Simulation summary

We ran PET-MAD-S 1.6 (machine-learned potential) on Au₄Si (I4̄2m, tetragonal) and found that its average volume per atom is 18.2 Å³/atom.
We ran MEAM (force field) on MnFe2Ni (I4/mmm) and found that its bulk modulus B0 is 157 GPa.
We ran GGA-PBEsol on Al₂Ga₂NP₃ (R3m, rhombohedral) and found that its bulk modulus B0 is 98 GPa.
When the (100) face of Al₄Ni₂Co₃Ru₃ (P2/m, monoclinic) (6.1 Å film) is calculated with PBEsol+DMFT, the long-time d-shell moment in the paramagnet (maximum over sites) is 0.879 μB, the largest instantaneous d-shell moment m_inst is 1.543 μB and the mass enhancement factor is 1.992.
We ran r²SCAN+D3(BJ) on the (110) face of VTiO₄ (I4₁md, tetragonal) (11.4 Å film) (remark: doubtful: it includes the strain energy of another functional's geometry) and found that its surface formation energy is 0.97 J/m².
We ran GGA-PBEsol on Ge substituting for As in Ba2ScAsO6 (Fm-3m) (1 in 4) (remark: doubtful) and found that its total spin moment per cell is 0.290 μB and its largest on-site spin moment is 0.025 μB.
When the (100) face of Ti₂ZrScP₂ (I4mm, tetragonal) (3.7 Å film) is calculated with N12 (remark: doubtful: it includes the strain energy of another functional's geometry), the surface formation energy is 2.12 J/m².
We ran r²SCAN on the (100) surface of CaBiS2Cl (C2/m) (13.2 Å film) and found that its ionization potential (IP) is 5.64 eV.
We ran r²SCAN on the (101) face of Zn₄Cu₂Mg (I4/mmm, tetragonal) (7.7 Å film) and found that its average nearest-neighbor distance is 2.507 Å, its film thickness measured between the outermost atomic centers is 6.266 Å and its closest atom–atom distance is 2.436 Å.
We ran EAM (force field) on the (110) face of CuMoTi₂ (P4/mmm, tetragonal) (8.9 Å film) and found that its surface formation energy is 1.66 J/m².
We ran HSE06 on S substituting for O (5-fold site) in BaAl2O4 (P6322) (1 in 24) and found that its substitution energy is 3.21 eV.
We ran GGA-PBEsol on the (100) face of Zn₂MgS₂Se (Imm2, orthorhombic) (11.7 Å film) and found that its ionization potential (IP) is 5.96 eV.
We ran r²SCAN-L on a neutral Au vacancy (site 2 of 5) in Au7AgIn6Sn2 (Pmm2) (32-atom cell) and found that its electronic DOS in a window of about ±0.4 eV centered on the Fermi energy is 0.334 states/eV per atom.
When the (010) surface of SrCuBiSe3 (P21/m) (4.1 Å film) is calculated with HISS+SOC, the theoretical Eg is 2.10 eV.
We ran r²SCAN+rVV10 on zirconium substituting for tantalum in GaTa₂C MAX phase (P6₃/mmc, hexagonal) (1 in 16) and found that its substitution energy is -0.63 eV.
We ran r²SCAN on Al₆CoRuFe₄ (Cmmm, orthorhombic) and found that its electronic DOS in a window of about ±0.4 eV centered on the Fermi energy is 0.500 states/eV per atom, its spin polarization near the Fermi level is -34.20 %, its largest on-site spin moment is 2.305 μB and its mixing energy relative to Fe₅CoAl₆ and Ru₅CoAl₆ in the Cmmm structure is -8.295 meV/atom.
When a neutral silicon-on-magnesium antisite in NiMgSi (P4/nmm, tetragonal) (48-atom cell) is calculated with r²SCAN, the average displacement of first-nearest-neighbor atoms away from the defect site is -0.084 Å and the displacement d_max of the most displaced host atom is 0.256 Å.
We ran r²SCAN on the (101̄1) face of MoTa₆ (R3̄, rhombohedral) (8.2 Å film) and found that its average nearest-neighbor distance is 2.702 Å, its film thickness measured between the outermost atomic centers is 7.343 Å and its closest atom–atom distance is 2.618 Å.
When the (110) face of Sr₂GeN₂ (Cmce, orthorhombic) (4.8 Å film) is calculated with rev-vdW-DF2, the ionization potential (IP) is 2.96 eV.
When Cd₅S₄Se (R3̄m, rhombohedral) is calculated with TM, the theoretical Eg is 0.17 eV.
When beryllium substituting for lithium in ferroelectric lithium metatantalate (R3c, rhombohedral) (1 in 8) is calculated with TASK, the theoretical max. energy gap near EF is 4.589 eV and the theoretical energy gap between occupied and unoccupied states is 0.000 eV. When undoped LiTaO3 (R3c) is measured, the optical gap is 4.64 eV (single crystal, optical absorption).
We ran GGA-PBEsol on nickel substituting for chromium in CrHfN (P4/nmm, tetragonal) (1 in 8) (remark: doubtful) and found that its substitution energy is 0.40 eV.
When the (010) face of Cd₄MgSe₅ (Cm, monoclinic) (6.4 Å film) is calculated with r²SCAN+D4, the ionization potential (IP) is 5.96 eV.
When a neutral missing iron atom in Zn₃FeHf₄ (P4/mmm, tetragonal) (32-atom cell) is calculated with GGA-PBEsol, the average displacement of first-nearest-neighbor atoms away from the defect site is -0.029 Å and the displacement d_max of the most displaced host atom is 0.030 Å.